Calculated properties

hybrid DFT (HSE06) gives monoclinic AsCo2S2Sb (P21) (+1% uniaxial strain along [001]) (remark: without LO-TO splitting) a highest phonon wavenumber at q = 0 (without LO–TO splitting) of 402 cm-1.
WC predicts that trigonal Pb2Pt3SiTi3 (P3m1) (remark: doubtful: it includes the strain energy of another functional's geometry) has an enthalpy of formation of -0.64 eV/atom.
optPBE-vdW predicts that rhombohedral AlN4Y3 (R3m) has a volume of 16.6 Å3/atom.
HISS+SOC gives Pb3Hg2ZnS6 (P3m1) a volume of 28.7 Å3/atom.
DFT (r2SCAN) predicts that hexagonal Cu6MoTi2 (P6/mmm) has an enthalpy of formation of -0.02 eV/atom.
DFT (LDA) predicts that tetragonal Al2S2Te (I41md) has an enthalpy of formation of -0.92 eV/atom.
DFT (r2SCAN) predicts that rhombohedral AuZn (R-3m) (1 + 1 superlattice) has a volume of 15.9 Å3/atom. In experiments on AuZn (Pm-3m), the volume is 15.48 Å³/atom (diffraction).
r²SCAN+D4 predicts that Bi4SeTe5 (C2/m) has a volume of 34.4 Å3/atom.
DFT (r2SCAN) predicts that tetragonal SnSr4Te5 (I4/mmm) (-0.75% uniaxial strain along [001]) has a unit-cell parameter a of 4.701 Å, a cell length c of 33.07 Å, a crystal density of 5.032 g/cm³, an average nearest-neighbour interatomic distance of 3.283 Å, a shortest Sn nearest-neighbour distance of 3.238 Å and a longest Sn–neighbour distance in the first coordination sphere of 3.324 Å.
DFT-PBEsol gives trigonal AlIn2P2Sb (P3m1) (on the lattice of In2AlP2As) a calculated direct gap Eg,dir of 0.529 eV.
PET-OMAD-S (machine-learned potential) gives cubic Co4Ge5Si3 (P-43m) a volume of 13.7 Å3/atom.
BEEF-vdW predicts that tetragonal Rh3Ta2Y (P4/mmm) has a volume of 17.9 Å3/atom.
DFT (r2SCAN) gives wolframite-type nickel molybdate (P2/c) (-2% biaxial strain in the (001) plane) (remark: not the ground state; without LO-TO splitting) a highest phonon wavenumber at q = 0 (without LO–TO splitting) of 851 cm-1. As measured, unstrained NiMoO4 (P2/c) has a highest zone-centre phonon of 852 cm⁻¹ (polycrystal, 295 K, Raman spectroscopy).
DFT (r2SCAN) predicts that orthorhombic Ir2NiSc3 (Cmmm) has a crystal density of 9.802 g/cm³, an average nearest-neighbour interatomic distance of 2.755 Å, a unit-cell parameter a of 4.552 Å, a length of lattice vector b of 13.65 Å, a cell length c of 3.152 Å and a mean bond length between the Ni site and its 8 nearest neighbours of 2.760 Å.
DFT (LDA) gives Ti3Cu (Pm-3n) (remark: without LO-TO splitting) a highest phonon wavenumber at q = 0 (without LO–TO splitting) of 300 cm-1.
PET-OMat-S (machine-learned potential) gives Y2Rh2PbSi (Imma) a bulk modulus B of 81 GPa.